DFT results

According to r2SCAN+D3(BJ), GaAlO3 (R3m) (P = 1 GPa) has a calculated direct band gap of 3.501 eV. Experimentally, GaAlO3 (alloy, R-3c) has a band gap of 6.45 eV (film, XPS energy-loss onset).
At the mTASK level, 1T-PtS2 (+0.75% [1-100]/[0001] shear strain) shows a calculated direct band gap of 1.531 eV.